Calculated properties

- hexagonal CaBa₂Br₆ (space group P-62m, no. 189): HSE06 hybrid DFT calculated min. direct gap 4.51 eV
- cubic plumbous chloride (PbCl₂) (space group Fm-3m, no. 225): HSE06 hybrid DFT calculated min. direct gap 5.14 eV; vs lab value: PbCl2 (orthorhombic, Pnma): band gap = 4.88 eV (298 K)
- cubic NaFr₂AsI₆ (space group Fm-3m, no. 225): r2SCAN+rVV10 calculated min. direct gap 2.16 eV
- MgGeTeO6 (space group P312): r2SCAN meta-GGA calculated min. direct gap 3.67 eV
- monoclinic Ga₂ScTlO₆ (space group Cm, no. 8): HSE06 hybrid DFT calculated min. direct gap 3.08 eV, volumetric mass density 6.44 g/cm³, energy above the convex hull of competing phases 21 meV/atom
- orthorhombic trilithium niobate (Li₃NbO₄) (space group Pmn2₁, no. 31): HSE06 hybrid DFT calculated min. direct gap 7.27 eV, volumetric mass density 3.29 g/cm³
- NaZnCrO4(OH) (space group P212121): r2SCAN+rVV10 calculated min. direct gap 2.23 eV
- Ba2HfTiN4 (space group P4mm): HSE06 hybrid DFT calculated min. direct gap 2.01 eV, volumetric mass density 6.87 g/cm³, energy above the convex hull of competing phases 7 meV/atom
- monoclinic ZnGeAsP (space group P2, no. 3): HSE06 hybrid DFT calculated min. direct gap 1.18 eV, volumetric mass density 4.74 g/cm³, energy above the convex hull of competing phases 12 meV/atom
- tetragonal potassium hexafluorotantalate(V) (KTaF₆) (space group P4₂/mcm, no. 132): HSE06 hybrid DFT calculated min. direct gap 8.65 eV
- tetragonal AgRaTeF (space group P4/nmm, no. 129): HSE06 hybrid DFT calculated min. direct gap 2.21 eV
- hexagonal NbKTeS (space group P6₃mc, no. 186): HSE06 hybrid DFT calculated min. direct gap 1.33 eV
- Ba2Pb (space group Pnma): HSE06 hybrid DFT calculated min. direct gap 0.37 eV
- triclinic SrCaTe₂O₆ (space group P1, no. 1): r2SCAN meta-GGA calculated min. direct gap 4.00 eV
- delafossite CuScO2 (space group R-3m): r2SCAN meta-GGA calculated min. direct gap 2.47 eV; vs lab value: optical gap = 3.88 eV (3-layer polytype, powder, UV-vis absorption spectra)
- monoclinic tungstia (WO₃) (space group P2₁/c, no. 14): HSE06 hybrid DFT calculated min. direct gap 3.24 eV; vs lab value: WO3 (monoclinic, P21/c): band gap = 2.8 eV
- orthorhombic Hg₂BiF₅ (space group Pmc2₁, no. 26): HSE06 hybrid DFT calculated min. direct gap 3.65 eV
- cubic KSF: HSE06 hybrid DFT calculated min. direct gap 10.14 eV; vs lab value: optical gap = 9.6 eV (powder, 7.3 K, exciton peak in synchrotron VUV luminescence excitation spectrum)
- trigonal Zn₂SrAs₂ (space group P-3m1, no. 164): r2SCAN meta-GGA calculated min. direct gap 0.72 eV
- hexagonal AgLiTe (space group P6₃mc, no. 186): HSE06 hybrid DFT calculated min. direct gap 1.17 eV
- tetragonal Pb₂Cs₃I₂Br₅ (space group I4/mmm, no. 139): HSE06 hybrid DFT calculated min. direct gap 2.52 eV
- orthorhombic CuSe₃Br (space group Pmna, no. 53): HSE06 hybrid DFT calculated min. direct gap 1.97 eV
- rhombohedral KSmC₂O₆ (space group R-3, no. 148): HSE06 hybrid DFT (remark: 4f levels left out) calculated min. direct gap 6.34 eV
- monoclinic gallium sesquiselenide: HSE06 hybrid DFT calculated min. direct gap 2.10 eV, volumetric mass density 4.90 g/cm³; vs lab value: band gap = 2.28 eV (optical absorption edge)